Simulation summary

According to HSE06, In2MnMgF6 (Fm-3m) (remark: without LO-TO splitting) has a highest zone-center phonon frequency of 452 cm-1. According to SevenNet-0 (machine-learned potential), magnesium selenate (I-4) has a lowest optical phonon at the zone centre (negative if imaginary) of 95.34 cm⁻¹. At the PBEsol+U level, K2Na2MgZn3P4 (Fmm2) (+3% uniaxial strain along [100]) shows a volume of 21.1 Å³/atom. According to MS1, plumbic oxide (Pnnm) has a formation energy of -0.83 eV/atom. When PbO2 (P42/mnm) is measured, the formation enthalpy is -66.3 kcal/mol (298 K). At the PBEsol level, V6Zn2C (I4/mmm) shows a volume of 12.4 Å³/atom. According to HSE06, Li2ZnSc2Se4S (Cm) has a calculated band gap of 3.40 eV. At the mTASK level, CdZn3STe3 (R3m) shows a calculated band gap of 2.29 eV. According to CHGNet 0.3.0 (machine-learned potential), T′-lanthanum copper oxide (I4/mmm) (-2.25% isotropic strain within the (100) plane) has an energy relative to the unstrained cell of 6.487 meV/atom and a mean in-plane stress, positive in tension of -3.295 GPa. According to rVV10, VZrPtS6 (P3m1) (in the unit cell of HfZrPtS6) has a mean distance to the nearest neighbour of 2.499 Å and a mean distance from the V site to its 6 nearest neighbours of 2.473 Å. At the PET-MAD-S 1.6 (machine-learned potential) level, InGaAl2Sb4 (I-4) shows a bulk modulus of 48 GPa. At the PBEsol+DMFT level, Sc2VAlN (P4/mmm) shows a largest lasting moment of a d shell in the paramagnet of 1.025 μB, a largest instantaneous moment of a d shell of 2.082 μB and a mass enhancement of the quasiparticles of 2.080. At the PET-MAD-S 1.6 (machine-learned potential) level, ZrV2N (P4/nmm) shows an elastic constant C44 of 35.38 GPa, a Poisson's ratio (Hill average) of 0.340, a longitudinal speed of sound in a polycrystal of 6.611 km/s, a transverse speed of sound in a polycrystal of 3.255 km/s and an elastic Debye temperature of 462.3 K. At the PBEsol level, Mg2La3Ag (P4/mmm) shows a lowest optical phonon at the zone centre (negative if imaginary) of 57.41 cm⁻¹, a resistivity from phonons at 300 K (in the basal plane) of 76.50 μΩ cm, a resistivity from phonons at 300 K (along c) of 92.32 μΩ cm, an electron-phonon coupling constant λ of 0.701 and an electrons' mean free path at 300 K of 2.495 nm. At the r2SCAN level, B11 TiAu (P4/nmm) shows a volume of 16.9 Å³/atom. When TiAu (Pm-3m) is measured, the volume is 17.23 Å³/atom (diffraction). At the PBEsol level, Ta5Nb (Cmmm) shows a bulk modulus of 204 GPa. According to PBEsol, Ta3Nb3CN2 (P3m1) (remark: without LO-TO splitting) has a highest zone-center phonon frequency of 653 cm-1.